First-principles data

Within v2-sregTM, hexagonal TiZr$_{8}$ (#191) is found to have a density of states within about 0.2 eV of the Fermi level of 0.972 states/eV per atom.
VNi (Amm2) was studied in PBEsol, where its density of states within about 0.2 eV of the Fermi level equals 1.434 states/eV per atom and its energy relative to the CsCl type structure equals -152.8 meV/atom.
monoclinic GeSi$_{7}$C$_{2}$ (#8) was studied in r2SCAN, where its density of states within about 0.2 eV of the Fermi level equals 0.025 states/eV per atom.
When NiCo (alloy, Fm-3m) is measured, the ordered moment is 1.8 μB (for Co, neutron diffuse scattering). Within PBEsol, cubic NiCo (#221) is found to have a density of states within about 0.2 eV of the Fermi level of 1.766 states/eV per atom, a mean Fermi velocity of 2.069 10⁵ m/s, a spin polarisation near the Fermi level of -85.04 % and a largest spin moment on one atom of 1.743 μB.
Within vdW-DF2, ZnFe2Se4 (C2/m) is found to have a density of states within about 0.2 eV of the Fermi level of 0.684 states/eV per atom, a spin polarisation near the Fermi level of -23.28 % and a largest spin moment on one atom of 1.259 μB.
monoclinic Ti$_{3}$Co$_{7}$ (#12) was studied in PBEsol, where its density of states within about 0.2 eV of the Fermi level equals 1.105 states/eV per atom.
Within r2SCAN, rhombohedral FeCo$_{4}$Ga$_{3}$ (#166) (biaxial ε$_{∥}$ = -1%, (0001) plane) is found to have a density of states within about 0.2 eV of the Fermi level of 0.442 states/eV per atom, a spin polarisation near the Fermi level of 12.72 % and a largest spin moment on one atom of 2.932 μB.
orthorhombic ScGe$_{2}$ (#63) (biaxial ε$_{∥}$ = -2.4%, (001) plane) was studied in HISS, where its density of states within about 0.2 eV of the Fermi level equals 0.274 states/eV per atom, its energy relative to the unstrained cell equals 11.79 meV/atom and its mean in-plane stress, positive in tension equals -4.718 GPa.
Within PBEsol, tetragonal Ti$_{4}$FeAl$_{5}$ (#123) (same cell size and shape as Mn$_{4}$FeAl$_{5}$) is found to have a density of states within about 0.2 eV of the Fermi level of 0.820 states/eV per atom.
trigonal RuCo$_{4}$Ni (#156) was studied in PBEsol, where its density of states within about 0.2 eV of the Fermi level equals 1.011 states/eV per atom, its spin polarisation near the Fermi level equals -39.83 %, its largest spin moment on one atom equals 1.637 μB and its orbital moment of the most magnetic element equals 0.067 μB.
trigonal Rh$_{2}$Al$_{2}$Sn (#164) (same cell size and shape as Rh$_{2}$In$_{2}$Sn) was studied in HSE06, where its density of states within about 0.2 eV of the Fermi level equals 0.363 states/eV per atom.
Within r2SCAN, tetragonal Pt$_{6}$AgAu (#123) (biaxial ε$_{∥}$ = +3%, (001) plane) is found to have a density of states within about 0.2 eV of the Fermi level of 0.888 states/eV per atom and a mean in-plane stress, positive in tension of 4.791 GPa.
Within AM05, Lu2FeIn (P4/mmm) (on the lattice of Sc2FeIn) is found to have a density of states within about 0.2 eV of the Fermi level of 0.486 states/eV per atom and a mean Fermi velocity of 4.139 10⁵ m/s.
Within TM, tetragonal MgLa$_{2}$CoC (#123) (pressurized to 8 GPa) is found to have a density of states within about 0.2 eV of the Fermi level of 0.679 states/eV per atom.
tetragonal BaMgCu (#129) (biaxial ε$_{∥}$ = +1%, (001) plane) was studied in OFR2, where its density of states within about 0.2 eV of the Fermi level equals 0.790 states/eV per atom.
monoclinic GdIn$_{4}$ (#11) was studied in HSE06, where its density of states within about 0.2 eV of the Fermi level equals 0.333 states/eV per atom, its spin polarisation near the Fermi level equals -7.26 % and its largest spin moment on one atom equals 7.241 μB.
monoclinic Ag$_{2}$AuSb$_{4}$ (#12) (biaxial ε$_{∥}$ = -1%, (001) plane) was studied in r²SCAN+SOC, where its density of states within about 0.2 eV of the Fermi level equals 0.503 states/eV per atom.
Within LDA, hexagonal Ta$_{2}$GaC (#194) (pressurized to 15 GPa) is found to have a density of states within about 0.2 eV of the Fermi level of 0.351 states/eV per atom.
Within rev-vdW-DF2, 1T-ZrTe$_{2}$ (ε_[11-20] = -2%, uniaxial) is found to have a density of states within about 0.2 eV of the Fermi level of 0.342 states/eV per atom, a mean Fermi velocity of 4.978 10⁵ m/s, an energy relative to the unstrained cell of 2.486 meV/atom and a uniaxial stress, positive in tension of -1.310 GPa.
tetragonal Sr$_{2}$PtCoSi$_{2}$ (#115) (under biaxial strain of +1.6% in the (001) plane, other dimensions fixed) was studied in r2SCAN, where its density of states within about 0.2 eV of the Fermi level equals 0.596 states/eV per atom and its mean in-plane stress, positive in tension equals 1.767 GPa.
tetragonal YFeB (#129) (under biaxial strain of +3% in the (001) plane, other dimensions fixed) was studied in r²SCAN+rVV10 (remark: doubtful: it relaxed to a cell whose proportions differ from the given one's by over 8%), where its density of states within about 0.2 eV of the Fermi level equals 0.618 states/eV per atom, its spin polarisation near the Fermi level equals -28.43 %, its largest spin moment on one atom equals 1.769 μB, its energy relative to the unstrained cell equals 21.60 meV/atom and its mean in-plane stress, positive in tension equals 7.138 GPa.
tetragonal K$_{3}$OsS$_{4}$ (#139) was studied in PBEsol, where its density of states within about 0.2 eV of the Fermi level equals 0.698 states/eV per atom, its spin polarisation near the Fermi level equals 28.88 % and its largest spin moment on one atom equals 0.408 μB.
orthorhombic Ta$_{6}$Te$_{3}$S (#38) (pressurized to 2 GPa) was studied in rev-vdW-DF2 (remark: doubtful), where its density of states within about 0.2 eV of the Fermi level equals 0.624 states/eV per atom.
RuCo2NiAl4 (P4/mmm) (+2.4% biaxial strain in the (100) plane) was studied in HSE06, where its density of states within about 0.2 eV of the Fermi level equals 0.220 states/eV per atom, its spin polarisation near the Fermi level equals 10.40 % and its largest spin moment on one atom equals 1.330 μB.
Within MS1, tetragonal NbRu$_{2}$Fe (#123) is found to have a density of states within about 0.2 eV of the Fermi level of 0.623 states/eV per atom, a mean Fermi velocity of 3.522 10⁵ m/s, a spin polarisation near the Fermi level of -51.02 % and a largest spin moment on one atom of 3.296 μB.
Within HSE12s+SOC, orthorhombic TaSi$_{2}$ (#63) is found to have a density of states within about 0.2 eV of the Fermi level of 0.333 states/eV per atom.
Within PBEsol, NaLi2MoO4 (I-42m) (on the lattice of NaLi2CrO4) is found to have a density of states within about 0.2 eV of the Fermi level of 0.558 states/eV per atom, a spin polarisation near the Fermi level of 99.61 % and a largest spin moment on one atom of 0.738 μB.
Within rMGGAC, hexagonal CrV$_{3}$C$_{2}$N$_{2}$ (#187) (remark: doubtful: the run may have ended in a false, metastable or unconverged electronic or spin state) is found to have a density of states within about 0.2 eV of the Fermi level of 0.609 states/eV per atom, a spin polarisation near the Fermi level of -21.13 % and a largest spin moment on one atom of 0.436 μB.
Within HSE06, tetragonal Ca$_{3}$YPt$_{4}$ (#139) (ε_[001] = -0.75%, uniaxial) is found to have a density of states within about 0.2 eV of the Fermi level of 0.271 states/eV per atom, an energy relative to the unstrained cell of 0.266 meV/atom and a uniaxial stress, positive in tension of -0.585 GPa.
Within PBEsol, LaLuAsBi (R3m) (-1.5% biaxial strain in the (0001) plane) is found to have a density of states within about 0.2 eV of the Fermi level of 0.213 states/eV per atom, a mean Fermi velocity of 5.854 10⁵ m/s, an energy relative to the unstrained cell of 3.918 meV/atom and a mean in-plane stress, positive in tension of -1.408 GPa.
trigonal Sc$_{2}$Sn$_{3}$N$_{4}$ (#164) was studied in r2SCAN, where its density of states within about 0.2 eV of the Fermi level equals 0.115 states/eV per atom.
cubic SnO$_{2}$ (#225) (same cell size and shape as PbO$_{2}$) was studied in rSCAN, where its density of states within about 0.2 eV of the Fermi level equals 0.265 states/eV per atom and its mean Fermi velocity equals 1.545 10⁵ m/s.